DFT results

| compound | symmetry | method | remark | result | experiment |
|---|---|---|---|---|---|
| monoclinic Na2CaMg(PO4)2 | P2_1/c, monoclinic | DFT-r2SCAN | - | mean Bader charge (Na) 0.89 e; mean Bader charge (Ca) 1.66 e; mean Bader charge (Mg) 1.78 e; mean Bader charge (P) 3.87 e; mean Bader charge (O) -1.62 e | - |
| NaBa4Bi3O12 | Im-3m | DFT-r2SCAN | - | electron density of states mass 0.33 m_e; effective density of conduction states at 300 K 4.7e+18 per cm³; distance to the next conduction band 3.45 eV; hole mass 2.5 m_e; hole density of states mass 7.0 m_e; effective density of valence states at 300 K 4.6e+20 per cm³ | - |
| HfGeTe4 | Cmc21 | r2SCAN+rVV10 | - | mean Bader charge (Hf) 1.74 e; mean Bader charge (Ge) 0.21 e; mean Bader charge (Te) -0.49 e | - |
| monoclinic Cs3TlV2Cl9 | C2/m, monoclinic | r2SCAN+U+rVV10 | - | mean spins with what they induce (V) 2.5 μB | - |
| triclinic CuSbO3F | P-1, triclinic | DFT-r2SCAN | - | distance to the next valence band of its spin 0.05 eV | - |
| trigonal BaNi(PO4)2 | P-3, trigonal | r2SCAN+U shifted to the HSE06 gap | - | onset of direct absorption at 1 per μm 2.77 eV; theoretical onset above band gap 0.03 eV; onset of direct absorption at 10 per μm 2.78 eV; direct absorption at 589 nm 0.00 per μm; efficiency of an ideal solar cell 0.5 μm thick by direct absorption 7.5 % | - |
| Ba20RhRu11O48 | Pm | DFT-r2SCAN | - | electrons per atom (filled shells, Ba 5p) 5.9; band centre from the Fermi level (filled shells, Ba 5p) -12.25 eV; electrons per atom (filled shells, Rh 4d) 7.2; band centre from the Fermi level (filled shells, Rh 4d) -2.86 eV; electrons per atom (filled shells, Ru 4d) 5.6; band centre from the Fermi level (filled shells, Ru 4d) -4.79 eV | - |
| BaPb2IF5 | P4/nmm | DFT-r2SCAN | - | hole mass (in the ab plane) 0.68 m_e | - |
| tetragonal Rh5Zn2Sn | I4/mmm, tetragonal | DFT-r2SCAN | - | interband ε2 (3 eV) 15; interband ε2 (5 eV) 6.1 | - |
| tetragonal La2InAl2 | P4/mbm, tetragonal | DFT-r2SCAN | - | shear modulus 25.1 GPa; Young's modulus 65.2 GPa; Poisson ratio 0.30; density 5.43 g/cm³; hydrostatic bulk modulus 52.7 GPa; universal anisotropy index 2.8 | - |
| VMoF6 | R-3 | r2SCAN+U shifted to the HSE06 gap | - | refractive index at 589 nm (across c) 1.68; refractive index at 589 nm (along c) 1.69 | - |
| Suzuki-type Li6CoCl8 | - | r2SCAN+U | - | electron density of states mass 19 m_e; effective density of conduction states at 300 K 2.1e+21 per cm³; distance to the next conduction band of its spin 0.64 eV; hole mass 2.3 m_e; hole density of states mass 3.3 m_e; effective density of valence states at 300 K 1.5e+20 per cm³ | - |
| monoclinic TaTe3 | P2_1/m, monoclinic | r2SCAN+rVV10 | - | resistivity times mean free path along worst axis 522 ×10⁻¹⁶ Ω m² | - |
| orthorhombic MoTe2 | Cmce, orthorhombic | DFT-HSE06 | - | theoretical band gap 1.3 eV | MoTe2 (phase not stated): band gap = 1.0 eV (approximate) |
| TlVO(SO4)2 | P212121 | DFT-r2SCAN | - | volume 14 Å³/atom | - |
| monoclinic C6H7NO3 | P2_1/m, monoclinic | r2SCAN+rVV10 | - | volume 9 Å³/atom | volume = 9.54 Å³/atom (200 K, diffraction) |
| monoclinic CaCuCrTe3 | P2_1/m, monoclinic | r2SCAN+rVV10 | - | mean spins with what they induce (Cr) 3 μB | - |
| rhombohedral TlYIn2Br6 | R3, rhombohedral | r2SCAN+rVV10 | - | shear modulus 3.6 GPa; Young's modulus 9.7 GPa; Poisson ratio 0.37; density 4.75 g/cm³; hydrostatic bulk modulus 8.2 GPa; universal anisotropy index 3.6 | - |
| K2TeO2F4 | I4/m | DFT-r2SCAN | - | bulk over shear modulus 2.23; longitudinal sound speed 2.94 km/s; transverse sound speed 1.56 km/s; mean sound speed 1.74 km/s; Debye temperature 201 K; minimum lattice thermal conductivity 0.51 W/(m K) | - |
| RhVO4 | Cmmm | DFT-r2SCAN | - | site moments (Rh) -0.09 μB; site moments (V) 0.39 μB | - |
| CsScUS5 | Cmcm | r2SCAN+rVV10 | - | hole mass (along a) 1.3 m_e | - |
| orthorhombic Sr2CmO4 | Pbam, orthorhombic | DFT-r2SCAN | - | mean electron mass 3.40 m_e | - |
| tetragonal ordered InSb0.5As0.5 | I-42d, tetragonal | r2SCAN+rVV10 | - | energy above hull 9 meV/atom; cohesive energy 3.06 eV/atom; density 5.66 g/cm³; formation energy with spin-orbit coupling -0.273 eV/atom | - |
| orthorhombic Rb5AsSe4Cl2 | Amm2, orthorhombic | r2SCAN+rVV10 | - | field gradient Vzz (As) 2.60 ×10²¹ V/m²; field gradient's asymmetry (As) 0.62; quadrupole coupling size (As) 19.6 MHz; highest NQR line (As) 10.4 MHz; field gradient Vzz (Cl) -1.48 ×10²¹ V/m²; field gradient's asymmetry (Cl) 0.57 | - |
| monoclinic Rb2UOs3O12 | C2, monoclinic | DFT-r2SCAN | - | sizes of spin moments (with spin-orbit coupling, Os) 0.61 μB | - |
| rhombohedral SrScS2 | R-3m, rhombohedral | DFT-r2SCAN | metallic, and in good metals electrons carry most of the heat | bulk over shear modulus 1.50; longitudinal sound speed 6.18 km/s; transverse sound speed 3.67 km/s; mean sound speed 4.07 km/s; Debye temperature 434 K; minimum lattice thermal conductivity 0.96 W/(m K) | - |
| triclinic C20H20Cl2N4PtS4 | P-1, triclinic | r2SCAN+rVV10 | - | energy of formation -0.1 eV/atom | - |
| tetragonal Mn2TaAl | P4/mmm, tetragonal | DFT-r2SCAN | - | electrons per atom (filled shells, Mn 3d) 5.8; band centre from the Fermi level (filled shells, Mn 3d) -2.49 eV; electrons per atom (filled shells, Ta 5d) 4.1; band centre from the Fermi level (filled shells, Ta 5d) -2.62 eV; electrons per atom (filled shells, Al 3p) 2.6; band centre from the Fermi level (filled shells, Al 3p) -3.39 eV | - |
| cubic ScPtZn3 | Pm-3m, cubic | DFT-r2SCAN | - | states at Fermi level with spin-orbit coupling 0.50 per eV per atom; cohesive energy with spin-orbit coupling 3.33 eV/atom | - |
| orthorhombic Ni14PdPt | Amm2, orthorhombic | DFT-r2SCAN | - | energy of formation 0.0 eV/atom | - |
| monoclinic SrIrF6·2H2O | P2_1/c, monoclinic | DFT-r2SCAN | - | electrons per atom (filled shells, Ir 5d) 6.4; band centre from the valence band top (filled shells, Ir 5d) -3.25 eV; electrons per atom (filled shells, O 2p) 5.1; band centre from the valence band top (filled shells, O 2p) -4.70 eV; electrons per atom (filled shells, H 1s) 0.3; band centre from the valence band top (filled shells, H 1s) -7.83 eV | - |
| hexagonal YNiCu4 | P-6m2, hexagonal | DFT-r2SCAN | - | mean Bader basin volume (Y) 15.0 Å³; mean Bader basin volume (Ni) 14.0 Å³; mean Bader basin volume (Cu) 14.1 Å³ | - |